DFT results

crystal & space group & case & method & result & experiment \\
\hline
TlCu11Nb4Te16 & I-42m & - & HSEsol & magnetic moment 0.00 μB/atom & - \\
HfSnNb₂(PO₄)₆(0001) slab & R3, No. 146 & - & r²SCAN & surface energy 0.83 J/m2 & - \\
LiTi₃Te₆ & P3̄1m, No. 162 & - & r²SCAN+rVV10 & formation energy -0.90 eV/atom & - \\
double perovskite Ca₂FeOsO₆ & - & - & r²SCAN & magnetisation 0.21 T & - \\
Ta₂NiSi₂(112) slab & C2/m, No. 12 & nonmagnetic calculation & r²SCAN & surface energy 2.31 J/m2 & - \\
Sr₃Si₂As₄ & C2/c, No. 15 & start: r²SCAN & GW (G0W0 from r²SCAN) & computed band gap 1.92 eV & - \\
full-Heusler Ni₂NbSn(111) slab & - & nonmagnetic calculation & LDA & surface energy 1.64 J/m2 & - \\
RuSeS & P213 & - & HSE06+D3 & magnetic moment 0.00 μB/atom & - \\
CaSnN2 & Pna21 & - & HSE06 & computed least direct gap 2.53 eV; computed band gap with spin-orbit coupling 2.53 eV; density 4.72 g/cm³; energy above competing phases -24 meV/atom & CaSnN2 (R-3m): band gap = 2.3 eV (UV-vis diffuse reflectance) \\
CaSn2O5 & Cmcm & - & r²SCAN & elongation of the equilibrium shape 1.04; flatness of the equilibrium shape 1.5; share of the equilibrium shape on its main form of face 51 %; mean surface energy of the equilibrium shape 0.93 J/m²; formation energy of a 5 nm particle -2.053 eV per atom; sphericity of the equilibrium shape 0.869 & - \\
Mg₂Ni₃Si Laves phase(101̄7) slab & - & nonmagnetic calculation & r²SCAN+rVV10 & work function 3.98 eV & - \\
MgCu₃ & Pmmn, No. 59 & - & r²SCAN & formation energy -0.04 eV/atom & - \\
Zr₃C & R3̄m, No. 166 & dilute Ca dopant & r²SCAN & heat of solution of Ca at saturation 0.78 eV; change of volume by one atom of Ca 9.4 Å³ & - \\
InGa7As8 & F-43m & neutral Ga vacancy & r²SCAN & change of the net moment by a vacancy 0.00 μB & - \\
TiSiO₄ & Cmmm, No. 65 & - & HSE06 & computed band gap 2.76 eV & - \\
Ba2VS4 & P21/m & - & r²SCAN+rVV10 & formation energy -1.91 eV/atom & - \\